Simulation summary

According to DFT-PBE, Mg5ZnO6 in #157 (15 GPa) has a calculated bandgap energy of 2.62 eV.
At the GFN1-xTB (tight binding) level, AlB4P5 in #8 (remark: doubtful) shows a CBM effective mass of 0.50 mₑ.
According to revPBE, VRu5Co4 in #123 (remark: doubtful: it includes the strain energy of another functional's geometry) has a formation energy per atom of 0.21 eV/atom.
At the DFT-PBE level, ordered Ga1.5Al0.5NAs in #156 shows a cell volume per atom of 17.0 Å^3/atom.
At the DFT-PBEsol level, Na2CuF4 in P21/c (+1.5% biaxial strain in the (100) plane) shows a calculated bandgap energy of 0.92 eV.
At the r²SCAN+D3(BJ) level, WSe3 (tungsten triselenide) in #221 shows a formation energy per atom of 0.25 eV/atom.
At the DFT-PBE level, InGaO3 in #160 shows a theoretical density of 6.229 g/cm3, a mean nearest-neighbour (NN) spacing of 1.955 Å, a unit cell dimension a of 5.476 Å, a cell length c of 7.162 Å and an average nearest-neighbor distance at the 6-coordinate Ga site of 1.994 Å.
At the SevenNet-l3i5 (machine-learned potential) level, Nb2CN in #166 (+3.6% (0001) biaxial strain) shows an E_strained − E_unstrained of 30.93 meV per atom and a mean in-plane stress (negative in compression) of 12.01 GPa.
According to DFT (LDA), TiWN2 in #166 has a DOS near EF (about ±0.2 eV) of 0.525 states/eV per atom and an average band velocity magnitude at EF of 6.041 10⁵ m/s.
According to SevenNet-0+D3(BJ) (machine-learned potential), Sc2InN3 in Immm has a formation energy per atom of -1.39 eV/atom.
According to DFT (LDA), ordered LaGa0.5In0.5O3 in #123 has a cell volume per atom of 12.5 Å^3/atom.
According to DFT-PBEsol, MnNiZn2Te4 in Pmm2 (-1% biaxial strain in the (001) plane) (remark: doubtful) has a largest single-site spin moment (m_max) of 3.900 Bohr magnetons.
At the PBE+D3(BJ) level, ZnSnO3 in R3m shows a formation energy per atom of -1.45 eV/atom.
According to DFT-PBE, ordered Zr0.5Ti0.5O2 in #31 (-1.5% (001) biaxial strain) has a harmonic mean of the directional hole effective masses of 2.438 mₑ, an E_strained − E_unstrained of 4.999 meV per atom and a mean in-plane stress (negative in compression) of -4.312 GPa.
According to DFT (LDA), SiC in P3m1 has a cell volume per atom of 10.6 Å^3/atom. As measured, SiC (R3m) has a volume of 10.34 Å³/atom (diffraction).
At the MACE-MPA-0 (machine-learned potential) level, YBiO4 in #141 (remark: without LO-TO splitting) shows a highest phonon wavenumber at q = 0 (without LO–TO splitting) of 600 cm⁻¹.